Calculated properties

LiAlF$_{4}$ (space group R$\bar{3}$m) / PET-MAD-S 1.6+D3(BJ) (machine-learned potential) / volume 9 A^3/atom
CoNi (space group Fd$\bar{3}$m) / DFT-LDA (remark: doubtful: it includes the strain energy of another functional's geometry) / ΔE$_{f}$ 0.0 eV per atom
rock-salt HfN (space group Fm-3m) / DFT-LDA / volume 11 A^3/atom; vs expt.: volume = 11.53 Å³/atom (diffraction)
MnAs (space group P6$_{3}$/mmc) / DFT (PBEsol) / volume 15 A^3/atom; vs expt.: MnAs (Pnma): volume = 16.73 Å³/atom (diffraction)